Calculated properties

crystal & space group & system & functional & remark & volume [Å³/atom] & expt. \\
\hline
Fe3 Ga1 Mg2 & R-3m, no. 166 & - & PBEsol & - & 14.0 & - \\
AgNi8In3 & R3m & +1% biaxial strain in the (10-10) plane & PBEsol & - & 13.3 & - \\
Au4 Ca5 Cd1 & P4/mmm, no. 123 & - & PBEsol & - & 23.5 & - \\
Ag1 Cu1 In8 Ni2 & P422, no. 89 & - & PET-OMat-S (machine-learned potential) & - & 20.2 & - \\
MgMoN2 & P63/mmc & - & CHGNet 0.3.0+D3(BJ) (machine-learned potential) & - & 9.6 & volume = 9.68 Å³/atom (298 K, diffraction) \\
Ba1 Ga6 Pd1 & P4/mmm, no. 123 & -1% (001) biaxial strain & PET-OMAD-S (machine-learned potential) & - & 19.6 & - \\
Cu3 Nb1 Te4 & I-42m, no. 121 & - & PET-OMAD-S (machine-learned potential) & - & 26.4 & - \\
Ti4GaC3 & P63/mmc & +2% biaxial strain in the (0001) plane & r2SCAN & - & 12.3 & - \\
Ag1 Al1 Mg1 Se3 & Cc, no. 9 & - & r2SCAN & - & 25.1 & - \\
Ca2 Ga1 Pd3 & R-3m, no. 166 & - & LDA & - & 17.7 & - \\
Cr3 Se4 & R-3, no. 148 & - & r2SCAN & - & 19.0 & - \\
C$_{34}$H$_{22}$S$_4$ & C2/m, no. 12 & under 0.5 GPa pressure & r2SCAN+D3(BJ) & - & 10.3 & C34H22S4 (C2/m) at ambient pressure: volume = 11.16 Å³/atom (150 K, diffraction) \\
Al1 Cd1 H5 & Immm, no. 71 & - & PET-MAD-S 1.6 (machine-learned potential) & - & 10.5 & - \\
Ag7 Pt3 & C2/m, no. 12 & +1.5% (001) biaxial strain & r2SCAN & - & 16.7 & - \\
Ti4CoNi3Si4 & Pm & -4.5% uniaxial strain along [010] & PET-OMat-S (machine-learned potential) & - & 13.0 & - \\
Al2 Ga4 N5 P1 & Cm, no. 8 & - & r2SCAN & - & 12.4 & - \\
Ti3ZrIn2C2 & P-3m1 & - & r2SCAN & - & 15.9 & - \\
MgCdZnSe2S & P1 & - & SevenNet-l3i5 (machine-learned potential) & - & 25.5 & - \\
B2 In1 & P6/mmm, no. 191 & - & MACE-MPA-0 (machine-learned potential) & doubtful: it relaxed to a cell whose proportions differ from the given one's by over 8% & 12.1 & - \\
C3 Si2 & Imma, no. 74 & +2.4% (010) biaxial strain & HSE06+D3(BJ) & - & 10.8 & - \\
ordered WS$_{0.5}$Se$_{1.5}$ & Cm, no. 8 & - & r2SCAN+D3(BJ) & - & 19.9 & - \\
BiTe (bismuth monotelluride) & Fm-3m, no. 225 & - & PBEsol & - & 32.5 & volume = 33.85 Å³/atom (diffraction) \\
As4 Ga2 In3 N1 & Cm, no. 8 & - & PET-OMAD-S (machine-learned potential) & - & 23.0 & - \\
Pb1 Pd7 & Fm-3m, no. 225 & under 6 GPa pressure & EAM (force field) & - & 15.7 & - \\